At the GGA-PBE level, VZr2CN2 (No. 107) (at the lattice parameters of HfZr2CN2) shows a net magnetic moment of 0.3 μB per atom.

At the GGA-PBEsol level, dicalcium nitride (No. 166) (under biaxial strain of -0.75% in the (0001) plane) shows a resistivity times mean free path, ρλ (in the basal plane) of 21.79 10⁻¹⁶ Ω m², a resistivity times mean free path, ρλ (along c) of 244.3 10⁻¹⁶ Ω m², an energy relative to the unstrained cell of 1.091 meV/atom and a mean in-plane stress, positive in tension of -1.028 GPa.

As measured, BAs (F-43m) has a band gap of 1.82 eV (cubic (zinc blende), single crystal, 300 K, UV-visible absorption). At the r²SCAN level, cubic boron arsenide shows a calculated band gap of 1.4 eV.

According to GGA-PBEsol, hcp osmium (remark: without LO-TO splitting) has a highest zone-center phonon frequency of 223 cm⁻¹.

At the r²SCAN level, WMoN (No. 160) shows a formation energy of -0.2 eV per atom.

At the PBE+D3(BJ) level, CaF2 (Fm-3m) shows a hole mass (harmonic mean over directions) of 1.964 m_e.

At the PW91 level, SnSi3 (P-4m2) (-0.8% uniaxial strain along [100]) shows a volume of 24 Å³ per atom.

According to GGA-PBEsol, RuMo (No. 187) (remark: without LO-TO splitting) has a highest zone-center phonon frequency of 161 cm⁻¹.